With DFT-PBEsol, we obtain for LiNbOsSn (#216) a cell volume per atom of 16 A^3/atom.
As measured, SiS2 (I-42d) has a volume of 21.34 Å³/atom (diffraction). With rev-vdW-DF2, we obtain for CdI2-type silicon disulfide a cell volume per atom of 18 A^3/atom.
With PET-MAD-S 1.6 (machine-learned potential), we obtain for ordered Hf₀.₂₅Zr₀.₇₅N (#47) a cell volume per atom of 12 A^3/atom.
With HSE03+SOC, we obtain for Hf₂GeN (#194) a cell volume per atom of 15 A^3/atom.
Calculations on Ti₃GeO₈ (#47) with r2SCAN+SOC yield a cell volume per atom of 10 A^3/atom.
Measurements on VCoSi (Pnma) find a volume of 12.23 Å³/atom (293 K, diffraction). With DFT-PBEsol, we obtain for VCoSi (#216) a cell volume per atom of 13 A^3/atom.
Calculations on ZrTa2TiSi2 (Cm) with MACE-MPA-0 (machine-learned potential) yield a cell volume per atom of 17 A^3/atom.
Calculations on In2GaBi3 (Cm) with DFT (r2SCAN) yield a cell volume per atom of 29 A^3/atom.
Measurements on TiS (R-3m) find a volume of 14.86 Å³/atom (diffraction). Calculations on TiS (P-62m) with DFT (LDA) yield a cell volume per atom of 16 A^3/atom.
Calculations on HfZrTiTe₅S (#1) with HSE06+D3(BJ) yield a cell volume per atom of 26 A^3/atom.
Calculations on RbCuSe (#139) with r2SCAN+D3(BJ)-ATM yield a cell volume per atom of 35 A^3/atom.
Calculations on Zr₂PdGa (#123) with DFT-PBEsol yield a cell volume per atom of 18 A^3/atom.
When IrO2 (P42/mnm) is measured, the volume is 10.68 Å³/atom (diffraction). With HISS, we obtain for rutile iridium oxide a cell volume per atom of 10 A^3/atom.
In experiments on unstrained WO3 (P21/c), the volume is 13.24 Å³/atom (diffraction). With MACE-MPA-0 (machine-learned potential), we obtain for WO3 (P-421m) (-0.75% biaxial strain in the (001) plane) a cell volume per atom of 14 A^3/atom.
Calculations on BeAg₂SnTe₄ (#82) with hybrid DFT (HSE06) yield a cell volume per atom of 30 A^3/atom.
With SevenNet-l3i5 (machine-learned potential), we obtain for V2Ru2Co3Pt (Fmmm) a cell volume per atom of 13 A^3/atom.
With r2SCAN+rVV10, we obtain for Hf₂ZrTi₃N₆ (#12) (under 3 GPa) a cell volume per atom of 10 A^3/atom.
Calculations on AgAl₃ (#47) with rev-vdW-DF2 yield a cell volume per atom of 17 A^3/atom.
With DFT (r2SCAN), we obtain for Li₂PbSe₃ (#44) a cell volume per atom of 27 A^3/atom.
Experiment gives SrCN2 (R-3m) a volume of 17.12 Å³/atom (293 K, diffraction). Calculations on beta-SrCN2 (R-3m) with hybrid DFT (HSE06) yield a cell volume per atom of 17 A^3/atom.
With PET-MAD-S 1.6+D3(BJ) (machine-learned potential), we obtain for As2Te3 (C2/m) a cell volume per atom of 28 A^3/atom.
Calculations on Sn7Ge3Si2 (P3m1) with HSE12 yield a cell volume per atom of 29 A^3/atom.
With r2SCAN+D3(BJ), we obtain for Pt5Ga (P-62m) a cell volume per atom of 15 A^3/atom.
Calculations on NaLiNi₂O₄ (#2) with BEEF-vdW yield a cell volume per atom of 10 A^3/atom.